HgCd5S3Te3 (Cm) by r²SCAN0 => calculated bandgap energy 1.96 eV
Al4GaFe7 (P-3m1) by r²SCAN => DOS near E_F (about ±0.4 eV) 0.561 states/eV per atom, spin polarization near E_F -42.34 %, max. atomic spin moment m_s 2.659 Bohr magnetons
RhCrTi2 (P4/mmm), (110) facet, t_film = 10.6 Å by r²SCAN => DOS near E_F (about ±0.2 eV) 0.672 states/eV per atom, spin polarization near E_F -54.89 %, max. atomic spin moment m_s 3.233 Bohr magnetons
pyrochlore lutetium stannate, Ta atom occupying a Lu lattice site (TaLu), 1 out of 8 by DD-PBE0 => calculated largest E_g near the Fermi energy 3.414 eV, calculated electronic gap between occupied and empty levels 3.414 eV
LaRhSn2 (P21/m) by HSE06 => DOS near E_F (about ±0.4 eV) 0.318 states/eV per atom
AgCeGe (P6_3mc) by r²SCAN => max. atomic spin moment m_s 0.995 Bohr magnetons; vs experiment: ordered moment = 1.6 μB (for Ce, neutron powder diffraction)
Al3In4As6Sb (Cm), neutral As vacancy (VAs) (site 3 of 6), pure-element reservoirs, 42-atom supercell by SevenNet-l3i5+D3(BJ) (machine-learned potential) => formation enthalpy 1.51 eV
Sn8AgAu4Pd3 (P-3m1) by r²SCAN+D3(BJ)+SOC => DOS near E_F (about ±0.4 eV) 0.355 states/eV per atom
Be17Zr2 (R-3m) by optB88-vdW => DOS near E_F (about ±0.4 eV) 0.165 states/eV per atom
NiPdPtFe (R3m), (11-20) facet, t_film = 6.7 Å by HSE06 => DOS near E_F (about ±0.2 eV) 0.318 states/eV per atom, spin polarization near E_F -6.04 %, max. atomic spin moment m_s 3.427 Bohr magnetons
ZnPbTe2 (R3m), two-dimensional (2D) nanosheet, N = 3 layers by N12 (remark: doubtful) => ionization energy 4.89 eV
PdTi2ZrO (I4/mcm), neutral Zr-on-Ti antisite defect (ZrTi), 30 atoms per supercell by GGA-PBEsol => DOS near E_F (about ±0.4 eV) 0.788 states/eV per atom
Al3In2PdY3 (P-62m), (10-10) facet, t_film = 12.3 Å by HISS => calculated bandgap energy 0.00 eV
Cu4La3P4O2 (I4/mmm), (101) facet, t_film = 3.9 Å by HSE06 (remark: doubtful) => workfunction 4.43 eV
ZnPdMg3, film, in (110) orientation,, ca. 9 Å thick, in the ordered crystal's own setting, outermost Mg sites occupied by Cd by r²SCAN => workfunction 3.92 eV
AuPt5Mg6 (P2/m), Sn atom occupying a Mg lattice site (SnMg) (next to 2 Au, 4 Mg and 6 Pt), 1 out of 12 by HSE06 => DOS near E_F (about ±0.4 eV) 0.220 states/eV per atom
PtPS (P2_13), Br atom occupying a S lattice site (BrS), 1 out of 16 by r²SCAN+SOC (remark: doubtful: it includes the strain energy of another functional's geometry) => substitution energy E_sub 1.65 eV
SnZr6Mg (P-6m2), Pb atom occupying a Sn lattice site (PbSn), 1 out of 6 by GGA-PBEsol => DOS near E_F (about ±0.4 eV) 0.913 states/eV per atom
RuNbP (Pnma), (001) facet, t_film = 10.7 Å by r²SCAN => surface energy σ 2.72 J/m2
ZnHgMgS3 (Imm2), (010) facet, t_film = 8.0 Å by HSE06 => calculated bandgap energy 2.54 eV
Al2CuAu6 (Fmmm) by vdW-DF3-opt1 => DOS near E_F (about ±0.2 eV) 0.286 states/eV per atom
ZrHfS2Se2 (C2/m), two-dimensional (2D) nanosheet, N = 3 layers by HSE03 => electron affinity 5.12 eV
LaRhAgGa2 (Cmme), Cu substituting for Ag, 1 in 6 by AM05 (remark: doubtful: it includes the strain energy of another functional's geometry) => substitution energy E_sub -0.23 eV
Co2CuAl3 (P4/mmm) by r²SCAN+SOC => DOS near E_F (about ±0.4 eV) 0.370 states/eV per atom
V2Nb4C3 (P31m), (10-10) facet, t_film = 13.7 Å by r²SCAN => average nearest-neighbor distance ⟨d_NN⟩ 2.070 Å, film thickness (nucleus to nucleus) 12.22 Å, minimum atomic pair distance r_min 1.953 Å
BeCd3Te4 (I-42m), (100) surface, 6.3 Å film by HSE06 => electron affinity 4.41 eV
Sn2Ir2Zn (P-3m1), (10-11) facet, t_film = 12.4 Å by r²SCAN => DOS near E_F (about ±0.2 eV) 0.409 states/eV per atom
Al4MgCa (F-43m), neutral Al-on-Mg antisite defect (AlMg), pure-element reservoirs, 48-atom supercell by PET-MAD-S 1.6 (machine-learned potential) => formation enthalpy 0.62 eV
AgBSe2 (P-1), two-dimensional (2D) nanosheet, 1L by rVV10 => electron affinity 4.21 eV
Sn2Ag4Ba3 (C2/m), (110) facet, t_film = 8.9 Å by r²SCAN+SOC => workfunction 3.38 eV
Zr6HfMg (P4/mmm) by HSE06 => DOS near E_F (about ±0.4 eV) 0.942 states/eV per atom
Al4InSb5 (I-4m2), (100) facet, t_film = 8.8 Å by GGA-PBEsol => surface energy σ 0.58 J/m2